SnGeO4 (010) [P2_1/c, monoclinic], 7.4 Å film; HSE06@PBE; ionization energy 8.71 eV
NiAs2O4 [P4_2/mbc, tetragonal]; HSE06 hybrid DFT; computed widest gap near the Fermi level 3.706 eV; computed gap between filled and empty levels 3.706 eV; largest spin moment on one atom 1.713 μB
GaInNAs [P3m1, trigonal]; DFT (PBE) (remark: without LO-TO splitting); highest zone-center phonon 466 cm⁻¹
VCl3 [R-3, rhombohedral], nanosheet, 1 layer; r2SCAN meta-GGA; ionization energy 6.55 eV
NiAs-type CrSb [P6_3/mmc, hexagonal]; r2SCAN meta-GGA (remark: doubtful: a reported test of magnetic order or of stability may not show what is said of it); magnetic moment 1.54 μB per atom
Al2Cu3Ni3 (11-20) [R-3m, rhombohedral], 10.2 Å film; DFT (PBE); surface energy 1.63 J/m²
FeAgO2 [R-3m, rhombohedral], neutral Ag vacancy, 28-atom cell; DFT (PBEsol); density of states within about 0.4 eV of the Fermi level 0.668 states/eV per atom; spin polarisation near the Fermi level -86.89 %; net spin moment of the cell 8.155 μB; largest spin moment on one atom 1.067 μB
HfSiO4 [F-43m], (110) surface, 8.7 Å film; DFT (PBE); ionization energy 5.90 eV
Mo2CrVN4 (11-20) [P-3m1, trigonal], 4.2 Å film; revPBE (remark: doubtful); computed band gap 0.00 eV
PdPtSi [C2/m, monoclinic], In replacing Pd, 1 in 8; DFT (PBEsol); substitution energy 2.44 eV
HfSSe [Cm, monoclinic], nanosheet, 2 layers; HSE06@PBE; electron affinity 4.70 eV
InMn2B2 [Cmmm, orthorhombic]; rev-vdW-DF2 (remark: doubtful: it includes the strain energy of another functional's geometry); formation energy -0.18 eV per atom
ScB2N3 (110) [C2/m, monoclinic], 7.6 Å film; r2SCAN meta-GGA; computed band gap 2.53 eV
TiGeSi [F222], (110) surface, 6.4 Å film; DFT (PBE); work function 4.59 eV
GaInN2 (11-20) [P3m1, trigonal], 10.1 Å film; PBE+D3(BJ); ionization energy 5.26 eV
MnLaAs, (100)-oriented film, about 8 Å thick (on the ordered crystal's own axes); PBE+U; work function 2.66 eV
MgGeN2 (11-20) [P3m1, trigonal], 4.8 Å film; DFT (PBEsol); mean distance to the nearest neighbour 1.847 Å; distance between the film's outermost nuclei 3.517 Å; shortest distance between two atoms 1.733 Å
Zn2Mg3O5 [Immm, orthorhombic]; PET-OMAD-S (machine-learned potential); volume 9.5 Å³ per atom
monoclinic HfO2 [P21/c], (001) surface, 13.1 Å film; DFT (PBE); electron affinity 3.22 eV; vs lab value: HfO2 (phase not stated): electron affinity = 2.5 eV
Si2GeC [P-4m2, tetragonal]; DFT (PBE); density of states within about 0.4 eV of the Fermi level 0.173 states/eV per atom
Mo2W5 (110) [C2/m, monoclinic], 4.3 Å film; MS2; work function 4.58 eV
Y2GaN3 [P3m1, trigonal]; HSE06@PBE; computed widest gap near the Fermi level 1.950 eV; computed gap between filled and empty levels 1.950 eV
BiLiO3 [R-3c, rhombohedral]; DFT (PBE); lattice constant a 5.457 Å; lattice constant c 14.46 Å; density 7.051 g/cm³; mean distance to the nearest neighbour 1.969 Å; shortest distance between two atoms 1.926 Å
InTe [P63/mmc]; HSE06@PBE; computed smallest direct gap 0.836 eV; vs lab value: InTe (P63/mmc): band gap = 1.8 eV (film, 2 layers, scanning tunnelling spectroscopy)
Ti2Pb4Sb2O13 [Imm2, orthorhombic], neutral Sb vacancy, 42-atom cell; r2SCAN meta-GGA; net spin moment of the cell 0.960 μB; largest spin moment on one atom 0.524 μB
Nb3TaN4 (11-20) [P-6m2, hexagonal], 4.4 Å film; r2SCAN meta-GGA; density of states within about 0.2 eV of the Fermi level 0.625 states/eV per atom
InS [P63/mmc], sheet, 2 layers; HSE06@PBE; computed band gap 2.18 eV; vs lab value: bulk InS (β, orthorhombic, Pnnm): band gap = 2.07 eV (indirect)
PbSi5C6 [P3m1, trigonal], neutral interstitial O atom, 36-atom cell, from the pure elements; DFT-LDA (remark: doubtful: it includes the strain energy of another functional's geometry); formation energy -0.66 eV
Mo3WZrHf [R3m, rhombohedral], Fe replacing Mo, 1 in 12; PET-OMat-S (machine-learned potential); substitution energy 0.15 eV
InAl3N4 [P3m1], Ge substituting for Al (site 1 of 3), 1 in 12; optB86b-vdW (remark: doubtful: it includes the strain energy of another functional's geometry); substitution energy 3.69 eV
GaAgSeTe (010) [Cm, monoclinic], 4.0 Å film; optB88-vdW (remark: doubtful: it includes the strain energy of another functional's geometry); surface energy 0.37 J/m²
α-SnO [P4/nmm], sheet, 1 layer; PBE+D3(BJ); ionization energy 5.44 eV; vs lab value: SnO (P4/nmm): ionisation energy = 4.65 eV (film, p-type, measured in air, photoelectron spectroscopy in air)